First-principles data

[MACE-MPA-0 (machine-learned potential)] Sr₂MgBN₃ in No. 123 (remark: without LO-TO splitting): highest Γ-point phonon frequency = 1753 cm⁻¹
[SevenNet-0 (machine-learned potential)] TaMoIr₁₀ in No. 12 (remark: without LO-TO splitting): highest Γ-point phonon frequency = 174 cm⁻¹
[PET-MAD-S 1.6 (machine-learned potential)] ordered Hf₀.₅Ti₀.₅Nb₄ in No. 65, +4.5% biaxial strain in (010), no Poisson relaxation (remark: without LO-TO splitting): highest Γ-point phonon frequency = 197 cm⁻¹
[PBEsol] LiBaBO₃ in No. 12 (remark: without LO-TO splitting): highest Γ-point phonon frequency = 1210 cm⁻¹
[PET-OMat-S (machine-learned potential)] Nb₈Cu in No. 139 (remark: without LO-TO splitting): highest Γ-point phonon frequency = 210 cm⁻¹
[HSE12] Mg₂CaBN₃ in No. 194, -1.5% biaxial strain parallel to (0001) (remark: without LO-TO splitting): highest Γ-point phonon frequency = 1854 cm⁻¹
[r2SCAN] WHfNbO₆ in No. 149 (remark: doubtful: the cells may be in different spin or electronic states, so their differences needn't come from the stated change; without LO-TO splitting): highest Γ-point phonon frequency = 609 cm⁻¹
[HSE06] FrRbAg₂Te₂ in No. 164 (remark: without LO-TO splitting): highest Γ-point phonon frequency = 127 cm⁻¹
[PET-OMat-S (machine-learned potential)] ScTe in P63/mmc, +1.6% biaxial strain in the (0001) plane, other dimensions held (remark: without LO-TO splitting): highest Γ-point phonon frequency = 199 cm⁻¹
[HSE06] stannite-type Cu₂CdSiTe₄, [100] axis strained uniaxially by -2% (remark: without LO-TO splitting): highest Γ-point phonon frequency = 370 cm⁻¹
[PBEsol] Cd₂ZnS₃ in No. 186 (remark: without LO-TO splitting): highest Γ-point phonon frequency = 330 cm⁻¹
[PBEsol] Sc3InGa2N6 in Pmmm (remark: without LO-TO splitting): highest Γ-point phonon frequency = 659 cm⁻¹
[SOGGA] ordered Ga₀.₇₅Al₀.₂₅Sb in No. 38, [001] axis strained uniaxially by +2.4% (remark: without LO-TO splitting): highest Γ-point phonon frequency = 324 cm⁻¹
[PBEsol] Ag2O3 in Fdd2, +1.5% uniaxial strain along [001] (remark: without LO-TO splitting): highest Γ-point phonon frequency = 576 cm⁻¹
[PBEsol] hexagonal InGaO3 in P63/mmc, -0.75% uniaxial strain along [11-20] (remark: without LO-TO splitting): highest Γ-point phonon frequency = 650 cm⁻¹
[PET-OMAD-S (machine-learned potential)] TiTaCu₂ in No. 187 (remark: without LO-TO splitting): highest Γ-point phonon frequency = 234 cm⁻¹
[PBEsol] Li3Sr3P2Sb in P-62m (remark: without LO-TO splitting): highest Γ-point phonon frequency = 353 cm⁻¹
[PET-OMAD-S (machine-learned potential)] HgMg₂S₂Se in No. 160 (remark: without LO-TO splitting): highest Γ-point phonon frequency = 330 cm⁻¹
[LDA] AgRhPdZn in No. 216 (remark: without LO-TO splitting): highest Γ-point phonon frequency = 218 cm⁻¹
[r2SCAN] Fe₂CuAl₃ in No. 123 (remark: doubtful: the run may have ended in a false, metastable or unconverged electronic or spin state; without LO-TO splitting): highest Γ-point phonon frequency = 358 cm⁻¹
[r2SCAN] Ca4N2ClI in P-6m2, -1% uniaxial strain along [11-20] (remark: without LO-TO splitting): highest Γ-point phonon frequency = 498 cm⁻¹
[r2SCAN] vanadium(III) sulfide in No. 167, at a pressure of 4 GPa (remark: without LO-TO splitting): highest Γ-point phonon frequency = 450 cm⁻¹
[PBEsol] Sn₅Si₂C in No. 156 (remark: without LO-TO splitting): highest Γ-point phonon frequency = 681 cm⁻¹
[PBEsol] Ca₆Se₃O₂ in No. 12 (remark: without LO-TO splitting): highest Γ-point phonon frequency = 302 cm⁻¹
[r2SCAN] InHCl in No. 139, at a pressure of 6 GPa (remark: doubtful: two programs disagree under PBEsol; without LO-TO splitting): highest Γ-point phonon frequency = 4317 cm⁻¹
[BEEF-vdW] lonsdaleite germanium, shear strain of +4.5% between the [0001] and [112̄0] directions (remark: without LO-TO splitting): highest Γ-point phonon frequency = 277 cm⁻¹ [measured: unstrained Ge (4-layer polytype, P63/mmc): highest zone-centre phonon 299 cm⁻¹ (powder, Raman)]
[PET-MAD-S 1.6+D3(BJ) (machine-learned potential)] RbNa₂CuO₂ in No. 139 (remark: without LO-TO splitting): highest Γ-point phonon frequency = 615 cm⁻¹
[r2SCAN] ordered ScAl₀.₂₅Ga₀.₇₅ in No. 8, at a pressure of 20 GPa (remark: without LO-TO splitting): highest Γ-point phonon frequency = 419 cm⁻¹
[r2SCAN+D3(BJ)-ATM] LiIrS₂ in No. 164 (remark: without LO-TO splitting): highest Γ-point phonon frequency = 347 cm⁻¹
[PBEsol] CdMg4SSe4 in I-4m2 (remark: without LO-TO splitting): highest Γ-point phonon frequency = 347 cm⁻¹
[PBEsol] InGa7P8 in R3m (remark: without LO-TO splitting): highest Γ-point phonon frequency = 386 cm⁻¹
[Stillinger-Weber (force field)] ordered Zn₀.₅Hg₀.₅Se₀.₅Te₀.₅ in No. 156, -3% biaxial strain parallel to (001) (remark: without LO-TO splitting): highest Γ-point phonon frequency = 317 cm⁻¹